Calculated properties

Crystal	Space group	Functional	Cell volume per atom [Å3/atom]	measured
NiAs-type platinum monobismuthide	#194	PET-OMat-S (machine-learned potential)	24	volume 22.13 Å³/atom (diffraction)